First-principles data

tetragonal Na2NbO4Tl [I-42m, no. 121], neutral O-site vacancy, 32-atom supercell by DFT (r2SCAN) -> computed max. energy gap near EF 1.732 eV, computed electronic gap between occupied and empty levels 1.680 eV
triclinic B4Ga4P5Sb2Te [P1, no. 1], dopant pair: middle by DFT (LDA) -> computed max. energy gap near EF 0.500 eV, computed electronic gap between occupied and empty levels 0.000 eV
cubic BC4CuN4 [P-43m, no. 215], Cl-on-C substitution, sublattice concentration 1/16 by HISS -> computed max. energy gap near EF 3.708 eV, computed electronic gap between occupied and empty levels 3.708 eV, net spin magnetisation per cell 1 μB, largest atomic spin magnetic moment 0.587 μB
SnGe4SiN8 [I-4] by DFT (r2SCAN) -> computed max. energy gap near EF 2.211 eV, computed electronic gap between occupied and empty levels 2.211 eV
orthorhombic K2O2Zn [Ibam, no. 72], Ag-on-K substitution, sublattice concentration 1/12 by MN12-SX -> computed max. energy gap near EF 2.887 eV, computed electronic gap between occupied and empty levels 2.887 eV
tetragonal Cs3KS2 [P-4m2, no. 115] by GW (G0W0 from HSE06) -> computed max. energy gap near EF 3.465 eV, computed electronic gap between occupied and empty levels 3.465 eV
tetragonal AgCsO [I4/mmm, no. 139], neutral Cs-site vacancy, 36-atom supercell by DD-RSH-CAM (remark: doubtful) -> computed max. energy gap near EF 2.196 eV
rhombohedral Al4GaIn3N8 [R-3m, no. 166] by DFT (LDA) -> computed max. energy gap near EF 1.322 eV, computed electronic gap between occupied and empty levels 1.322 eV
orthorhombic Br3Cu2Rb [Cmcm, no. 63], S-on-Br substitution (4-fold site), sublattice concentration 1/12 by B3LYP -> computed max. energy gap near EF 1.865 eV, computed electronic gap between occupied and empty levels 1.517 eV, net spin magnetisation per cell 1 μB, largest atomic spin magnetic moment 0.200 μB
rhombohedral Al3B2N5 [R3m, no. 160], neutral N-site vacancy (site 5 of 5), 40-atom supercell by PBE0 -> computed max. energy gap near EF 2.436 eV, computed electronic gap between occupied and empty levels 1.101 eV, net spin magnetisation per cell 1 μB, largest atomic spin magnetic moment 0.065 μB
orthorhombic AuBr3Cs4 [Cmmm, no. 65], neutral Cs self-interstitial, 32-atom supercell by HSE12 -> computed max. energy gap near EF 3.405 eV, computed electronic gap between occupied and empty levels 0.400 eV, net spin magnetisation per cell 1 μB, largest atomic spin magnetic moment 0.018 μB
Pb3Sn2S4Se [I4mm] by hybrid DFT (HSE06) (remark: doubtful: the k-points may have missed a band edge, or a crossing of bands) -> computed max. energy gap near EF 0.240 eV, computed electronic gap between occupied and empty levels 0.240 eV
monoclinic Cd3HgSe2Te2 [Pm, no. 6], P-on-Se substitution (next to 3 Cd and 1 Hg), sublattice concentration 1/8 by hybrid DFT (HSE06) -> computed max. energy gap near EF 0.597 eV, computed electronic gap between occupied and empty levels 0.000 eV
orthorhombic MgO6Sn3Zn2 [Pmm2, no. 25], neutral Sn self-interstitial, 24-atom supercell by r²SCAN0 -> computed max. energy gap near EF 1.345 eV, computed electronic gap between occupied and empty levels 1.345 eV
orthorhombic GeSi10Sn [Pmm2, no. 25], Bi-on-Sn substitution, sublattice concentration 1/4 by GFN1-xTB (tight binding) -> computed max. energy gap near EF 0.244 eV, computed electronic gap between occupied and empty levels 0.000 eV
monoclinic InKP [C2/m, no. 12], Sr-on-K substitution, sublattice concentration 1/12 by hybrid DFT (HSE06) -> computed max. energy gap near EF 0.892 eV, computed electronic gap between occupied and empty levels 0.000 eV
3C-CSi [F-43m, no. 216], O-on-C substitution, sublattice concentration 1/27 by r²SCAN+D3(BJ) -> computed max. energy gap near EF 1.644 eV, computed electronic gap between occupied and empty levels 0.302 eV [observed: undoped CSi (3C, F-43m): band gap = 2.3 eV (indirect)]
triclinic AsGaS3Se [P1, no. 1], neutral As-site vacancy, 36-atom supercell by hybrid DFT (HSE06) -> computed max. energy gap near EF 1.032 eV, computed electronic gap between occupied and empty levels 1.030 eV, net spin magnetisation per cell 1 μB, largest atomic spin magnetic moment 0.302 μB
cubic AtFr [Pm-3m, no. 221], neutral Fr self-interstitial, 32-atom supercell by hybrid DFT (HSE06) (remark: doubtful: the k-mesh, or the interpolation on it, may be too coarse) -> computed max. energy gap near EF 3.088 eV
MgAg2SnSe4 [I-4], Pb substituting for Sn, 1 in 4 by DFT (r2SCAN) -> computed max. energy gap near EF 0.620 eV, computed electronic gap between occupied and empty levels 0.427 eV
cubic BaSnO3 [Pm-3m], Co substituting for Sn, 1 in 8 by DD-r²SCANH (remark: doubtful) -> computed max. energy gap near EF 2.624 eV [observed: undoped BaSnO3 (cubic perovskite, Pm-3m): band gap = 2.95 eV (single crystal, optical transmission)]
MgC2O4 [P21/c], neutral O vacancy (3-fold site), 28-atom cell by hybrid DFT (HSE06) (remark: doubtful) -> computed max. energy gap near EF 3.206 eV
CuInTe2 [I-42d], Tl substituting for In, 1 in 10 by hybrid DFT (HSE06) -> computed max. energy gap near EF 0.885 eV, computed electronic gap between occupied and empty levels 0.885 eV [observed: undoped CuInTe2 (chalcopyrite, I-42d): band gap = 0.95 eV (298 K)]
orthorhombic BaHfS3 [Cmmm, no. 65], Nb-on-Hf substitution, sublattice concentration 1/6 by hybrid DFT (HSE06) (remark: doubtful) -> computed max. energy gap near EF 0.752 eV
orthorhombic InS [Pnnm, no. 58], Fe-on-S substitution, sublattice concentration 1/16 by hybrid DFT (HSE06) -> computed max. energy gap near EF 1.111 eV, computed electronic gap between occupied and empty levels 1.111 eV, net spin magnetisation per cell 2 μB, largest atomic spin magnetic moment 3.017 μB [observed: undoped InS (β, orthorhombic, Pnnm): band gap = 2.07 eV (indirect)]
ZrS3 [P21/m], Rh substituting for Zr, 1 in 8 by rVV10 -> computed max. energy gap near EF 0.842 eV, computed electronic gap between occupied and empty levels 0.000 eV [observed: undoped ZrS3 (monoclinic, P21/m): optical gap = 2.17 eV (single crystal, optical transmission)]
monoclinic Al2AsIn4P5 [Cm, no. 8], S-on-P substitution (site 3 of 5), sublattice concentration 1/15 by DFT (r2SCAN) -> computed max. energy gap near EF 1.493 eV, computed electronic gap between occupied and empty levels 0.000 eV
rhombohedral HTaTe2 [R3m, no. 160], neutral Te-site vacancy (site 1 of 2), 28-atom supercell by HSE06+D3(BJ) -> computed max. energy gap near EF 0.730 eV, computed electronic gap between occupied and empty levels 0.730 eV
tetragonal GeO5Sr3 [I4/mcm, no. 140] by DD-PBE0 -> computed max. energy gap near EF 5.488 eV, computed electronic gap between occupied and empty levels 5.488 eV
monoclinic Ga8S2Se5Te [Pm, no. 6], neutral S-site vacancy (site 2 of 2), 32-atom supercell by HISS -> computed max. energy gap near EF 0.966 eV, computed electronic gap between occupied and empty levels 0.966 eV
cubic Li2SiZn [F-43m, no. 216] by r²SCAN0 -> computed max. energy gap near EF 1.383 eV, computed electronic gap between occupied and empty levels 1.383 eV
hexagonal AsNaRb2 [P63/mmc, no. 194], Te-on-As substitution, sublattice concentration 1/8 by hybrid DFT (HSE06) -> computed max. energy gap near EF 0.243 eV, net spin magnetisation per cell 1 μB, largest atomic spin magnetic moment 0.009 μB